Al2 B6 N5 P3 in P3m1, #156, biaxial ε_∥ = -3%, (0001) plane / PET-OMAD-S (machine-learned potential) / cell volume per atom: 8.8 Å3/atom
N1 Ti2 Zr1 in Cmmm, #65 / PBEsol (remark: without LO-TO splitting) / highest-frequency Γ mode without LO–TO splitting: 651 cm^-1
Cd4SSe2Te in P-4m2, at 2 GPa / B1WC / calculated band gap E_g: 1.33 eV
Fe1 Mn2 Ni4 Pt2 in Immm, #71 / PBEsol (remark: not the ground state) / density: 12.24 g/cm³ / mean nearest-neighbour distance: 2.509 Å / lattice parameter a: 3.559 Å / b: 7.702 Å / c: 7.830 Å / Pt–neighbour distance averaged over the 12 closest atoms: 2.590 Å
Au2 Cu2 In1 Sn1 in I4mm, #107 / MACE-MPA-0 (machine-learned potential) / cell volume per atom: 18.7 Å3/atom
scheelite-type BaMoO₄ in I4₁/a, #88 / PBEsol / bulk modulus B_0: 64 GPa [observed: bulk modulus = 56 GPa (scheelite, high-pressure synchrotron powder X-ray diffraction)]
stannite Cu₂CdGeSe₄, under uniaxial strain of +1.6% in the [100] direction, other dimensions fixed / PBEsol (remark: without LO-TO splitting) / highest-frequency Γ mode without LO–TO splitting: 254 cm^-1 [observed: unstrained Cu2CdGeSe4 (Pmn21): highest zone-centre phonon = 277 cm⁻¹ (powder, 295 K, micro-Raman)]
La4 Pd3 Pt3 Y2 in I4/mmm, #139 / PBEsol / bulk modulus B_0: 93 GPa
Cd2 Se3 Te1 Zn2 in R3m, #160 / HSE06 / cell volume per atom: 27.5 Å3/atom
Ca6 Cd3 Ga2 Mg1 in I4mm, #107 / r2SCAN / density: 3.797 g/cm³ / mean nearest-neighbour distance: 3.237 Å / lattice parameter a: 5.315 Å / c: 22.96 Å / average Ga-site bond length (8 nearest neighbors): 3.189 Å
Al2 O6 Sn1 Zn1 in P-3m1, #164 / rVV10 / lowest q = 0 optical phonon frequency ν_opt (minus sign if imaginary): 55.44 cm^-1
Ga1 Pt2 Sr2 in C2/m, #12 / BEEF-vdW / calculated band gap E_g: 0.00 eV
Ca2 Fe1 O3 in P-3m1, #164 / r2SCAN / calculated band gap E_g: 1.00 eV
Au1 F6 Sb1 in R-3, #148 / QSGW / calculated band gap E_g: 5.22 eV
Br6 Cd1 Ge1 Li2 in R3, #146, cell parameters taken from Li₂CdSnBr₆ / r2SCAN / mean nearest-neighbour distance: 2.772 Å / average Ge-site bond length (6 nearest neighbors): 2.848 Å
Ca1 Sc1 Zn4 in Pmmm, #47, biaxial ε_∥ = -2%, (001) plane / r²SCAN+D3(BJ) / cell volume per atom: 17.8 Å3/atom
BeZn2CdTe4 in P-42m, on the lattice of BeMgZn2Te4 / PET-OMat-S (machine-learned potential) (remark: without LO-TO splitting) / highest-frequency Γ mode without LO–TO splitting: 407 cm^-1
Cs1 K1 Pb2 Tl2 in P4mm, #99 / HSE06 (remark: doubtful) / average DOS within approximately ±0.2 eV of the Fermi level: 0.200 states/eV per atom
HfTiCN in I41md / HSE06 / lowest q = 0 optical phonon frequency ν_opt (minus sign if imaginary): 177.1 cm^-1
B1 Cl1 La2 in R-3m, #166 / r2SCAN / average DOS within approximately ±0.2 eV of the Fermi level: 0.851 states/eV per atom / average v_F: 1.586 10⁵ m/s
Ba2BiNbO6 in C2/m / QSGW / calculated band gap E_g: 3.80 eV [observed: Ba2BiNbO6 (double perovskite, R-3): band gap = 2.8 eV (film, 300 K, UV-vis-NIR absorption)]
Ge1 Mg1 V1 in P4/nmm, #129 / r2SCAN / phonon contribution to the basal-plane electrical resistivity at 300 K: 41.41 μΩ cm / phonon-induced electrical resistivity in the c direction at 300 K: 445.0 μΩ cm / dimensionless electron–phonon coupling λ_el-ph: 0.655 / electronic MFP λ_e (T = 300 K): 3.327 nm
Al2Se3 in R-3 / PBEsol / lowest q = 0 optical phonon frequency ν_opt (minus sign if imaginary): 101.0 cm^-1 / orientation-averaged phonon thermal conductivity at 300 K: 3.875 W m⁻¹ K⁻¹ / lattice thermal conductivity perpendicular to the c axis at 300 K: 4.294 W m⁻¹ K⁻¹ / κ_ph ∥ c at 300 K: 3.038 W m⁻¹ K⁻¹ / average κ_L at 300 K (isotopically pure): 3.914 W m⁻¹ K⁻¹
Al1 B4 Cd1 in P6/mmm, #191 / LDA (remark: doubtful: it includes the strain energy of another functional's geometry) / formation energy per atom: 0.20 eV per atom